Simulation summary

crystal; symmetry; case; theory; remark; result; experimental value
rhombohedral boron carbide; R-3m; -; revPBE; -; calculated band gap 1.44 eV; "band gap = 2.09 eV (boron carbide, exact stoichiometry not stated; later revised value)"
tetragonal ordered Sn0.125Si0.875; P-4m2; -; SevenNet-0 (machine-learned potential); -; "Hill shear modulus 38.09 GPa; VRH-averaged elastic modulus E 98.21 GPa; c11 133.9 GPa; c12 44.45 GPa; c13 57.19 GPa; c33 113.4 GPa"; -
Al2AsSb; R3m; -; RPBE; -; calculated direct gap Eg,dir 0.378 eV; -
orthorhombic In2Ir; Fddd; under biaxial strain of +1.6% in the (010) plane, other dimensions fixed; SevenNet-0 (machine-learned potential); -; "strain energy Es 6.145 meV/atom; mean in-plane stress σ∥ (positive = tensile) 2.997 GPa"; -
Mg2Zn3S5; R3m; -1.5% biaxial strain in the (0001) plane; PBEsol; -; "c lattice constant 48.09 Å; crystal density 3.346 g/cm^3; average nearest-neighbor distance ⟨dNN⟩ 2.339 Å; shortest bond length from Mg to its first coordination sphere 2.385 Å; longest Mg bond length in the first coordination shell 2.447 Å; relative change in the (0001) interplanar spacing 1.077 %"; -
Co2NiSi6; I4/mmm; +2% biaxial strain in the (100) plane, other dimensions held; PBE; -; "average nearest-neighbor distance ⟨dNN⟩ 2.339 Å; shortest bond length from Ni to its first coordination sphere 2.373 Å; longest Ni bond length in the first coordination shell 2.386 Å"; -
monoclinic Cu3AgNi2; Pm; +2.4% isotropic strain within the (001) plane; LDA; -; average volume per atom 11.8 Å3/atom; -
orthorhombic Ti2PbBaO6; Imm2; -; r2SCAN; -; calculated direct gap Eg,dir 2.828 eV; -
tetragonal ZrFe2SrO6; P4/mmm; -; MACE-MPA-0 (machine-learned potential); without LO-TO splitting; highest Γ-point phonon frequency 656 cm^-1; -
monoclinic ReW3; P2/m; -1% isotropic strain within the (001) plane; PBEsol; -; "longest W bond length in the first coordination shell 2.741 Å; relative change in the (001) interplanar spacing 0.892 %"; -
Pb2ZrTiO6; Pmm2; +2.25% shear strain between [100] and [001]; PBE; -; "average nearest-neighbor distance ⟨dNN⟩ 2.029 Å; shortest bond length from O to its first coordination sphere 1.760 Å; longest O bond length in the first coordination shell 2.161 Å"; -
InGaS2; I222; on the lattice of InGaSe2; PBE; -; calculated band gap 0.55 eV; -
monoclinic Al2Ga2InYP6; Cm; -0.8% isotropic strain within the (010) plane; PBEsol; -; average volume per atom 22.4 Å3/atom; -
hexagonal Co2PBr; P-6m2; -1.5% isotropic strain within the (0001) plane; r2SCAN; -; average volume per atom 13.9 Å3/atom; -
α-cristobalite germanium dioxide; P41212; uniaxial strain ∥ [110]: +1%, transverse dimensions constant; PBEsol; -; "lowest zone-center optical phonon frequency (negative if imaginary) 67.77 cm^-1; mean clamped-ion dielectric constant 2.941; direction-averaged n(0) 1.715"; "unstrained GeO2 (P42/mnm): electronic permittivity = 4.4 (along c); unstrained GeO2 (quartz, P3121): refractive index = 1.735"
trigonal VTaC; P-3m1; -; RPBE; -; electronic DOS in a window of about ±0.2 eV centered on the Fermi energy 0.364 states/eV per atom; -